Simulation summary

Q: What does BEEF-vdW give for CsSnH (space group P21/m, monoclinic)?
A: The atomic volume is 36.8 Å3/atom.

Q: What does HSE06+D3(BJ) give for C4H8N10O8 (space group P-1) (at 1 GPa) (remark: doubtful: the cell isn't fully relaxed)?
A: The atomic volume is 9.3 Å3/atom.
Experiment gives C4H8N10O8 (P-1) at ambient pressure a volume of 9.79 Å³/atom (296 K, diffraction).

Q: What does MACE-MPA-0 (machine-learned potential) give for CaScMn2Ge2 (space group P-3m1)?
A: The atomic volume is 19.7 Å3/atom.

Task: estimate the PBEsol result for MoAu4Ni3 (space group I4/mmm, tetragonal) (at 6 GPa).
Answer: atomic volume 13.9 Å3/atom

Task: estimate the HSE06 result for MgPbMn2Te4 (space group R3m, rhombohedral) (remark: not the ground state).
Answer: atomic volume 36.3 Å3/atom

Task: estimate the HSE06 result for AlMnNi2C (space group P4/mmm).
Answer: atomic volume 11.2 Å3/atom

Q: What does PBEsol give for BeHg3STe3 (space group Pmm2)?
A: The atomic volume is 28.4 Å3/atom.

Q: What does r2SCAN+rVV10 give for Zr2S2SeTe (space group Pm, monoclinic)?
A: The atomic volume is 25.8 Å3/atom.

Q: What does r²SCAN give for Sr2Pd3CdBi4 (space group P-4m2, tetragonal)?
A: The atomic volume is 26.6 Å3/atom.

Q: What does PET-OMat-S (machine-learned potential) give for Pt6GaGe (space group I-42m, tetragonal) (under biaxial strain of +0.8% in the (001) plane)?
A: The atomic volume is 15.6 Å3/atom.

Q: What does r²SCAN give for Cu2CoS3 (space group Pmmn, orthorhombic) (uniaxially strained by +1% along [001])?
A: The atomic volume is 17.9 Å3/atom.

Q: What does TM give for PbMgSn2S4 (space group Cmmm)?
A: The atomic volume is 22.8 Å3/atom.

Task: estimate the PBEsol result for Ni5InP (space group P4/mmm, tetragonal).
Answer: atomic volume 12.0 Å3/atom

Q: What does rVV10 give for C14H6Br2O2 (space group P-1, triclinic) (at 6 GPa)?
A: The atomic volume is 9.5 Å3/atom.
Experiment gives C14H6Br2O2 (P-1) at ambient pressure a volume of 11.91 Å³/atom (100 K, diffraction).

Task: estimate the PBEsol result for cubic ZnO2 (uniaxially strained by -1.5% along [111]).
Answer: atomic volume 9.6 Å3/atom

Task: estimate the PBEsol result for Nb4Ga2BC (space group P-3m1, trigonal).
Answer: atomic volume 14.5 Å3/atom